DFT results

Formula  Symmetry  Case  measured  Method  Remark  Result
HfPdAg  I4mm  -  -  CHGNet 0.3.0 (machine-learned potential)  -  volume per atom 18 Å³/atom
AlAsIn$_3$P$_3$  Amm2, orthorhombic  -  -  r2SCAN  -  ρ 4.489 g cm⁻³; ⟨d$_{NN}$⟩ 2.490 Å; unit cell dimension a 4.129 Å; lattice constant b 8.265 Å; cell parameter along the c axis 11.69 Å; ⟨d$_{NN}$⟩ (Al site, 4-fold coordination) 2.435 Å
bcc In  -  -  In (I4/mmm): volume = 26.14 Å³/atom (diffraction)  r2SCAN  -  volume per atom 27 Å³/atom
AuInSb  F$\bar{4}$3m, cubic  -  -  WC  -  formation energy -0.1 eV atom⁻¹
In$_2$O$_3$  Cmc2$_1$, orthorhombic  -1.5% (001) biaxial strain  unstrained In2O3 (cubic, Ia-3): band gap = 2.8 eV  HSEsol  -  computed VBM–CBM gap 2.7 eV
Co$_7$Fe  Cmmm, orthorhombic  -  -  MEAM (force field)  -  min. optical phonon freq. at Γ (imag. as negative) 127.7 1/cm
SrPtCu4  P-6m2  -  -  vdW-DF-cx  -  near-Fermi-level density of states (DOS, window half-width ≈ 0.2 eV) 0.270 states/eV per atom
LaLi$_5$  F$\bar{4}$3m, cubic  -  -  SevenNet-0 (machine-learned potential)  -  formation energy 0.1 eV atom⁻¹
La$_5$PSb$_4$  I4/mmm, tetragonal  +3.6% (001) biaxial strain  -  HSE06  -  near-Fermi-level density of states (DOS, window half-width ≈ 0.2 eV) 0.051 states/eV per atom
AgCaLa  I4mm, tetragonal  in the unit cell of CaLaZn  -  PBEsol  -  near-Fermi-level density of states (DOS, window half-width ≈ 0.2 eV) 1.251 states/eV per atom; mean Fermi velocity ⟨v$_F$⟩ 2.924 10⁵ m/s; G$_{VRH}$ 17.71 GPa; Hill-averaged Young's modulus 45.83 GPa; c$_{11}$ 55.23 GPa; c$_{12}$ 25.86 GPa
Li3BiSe4  I4/mmm  -  -  PET-MAD-S 1.6 (machine-learned potential)  -  min. optical phonon freq. at Γ (imag. as negative) 19.05 1/cm
S$_5$Te$_3$V$_3$Zr  P3m1, trigonal  -  -  HSE06+D3(BJ)  -  magnetic moment per atom 0.3 μB per atom
AlMn$_2$Zn  P4/mmm, tetragonal  -  -  PET-OMat-S (machine-learned potential)  -  volume per atom 13 Å³/atom
ScTe4  P4/mcc  -  -  HSE06  doubtful: it includes the strain energy of another functional's geometry  formation energy -0.7 eV atom⁻¹
cubic BaZrO3  Pm-3m  -1% biaxial strain in the (110) plane  unstrained BaZrO3 (cubic perovskite, Pm-3m): highest zone-centre phonon = 516 cm⁻¹ (single crystal, infrared reflectivity with Kramers-Kronig analysis)  r2SCAN  without LO-TO splitting  ω$_{max}$(Γ) 526 1/cm
C$_2$N$_2$Ti$_5$W$_3$  C2, monoclinic  -  -  N12  doubtful: it includes the strain energy of another functional's geometry  formation energy -0.7 eV atom⁻¹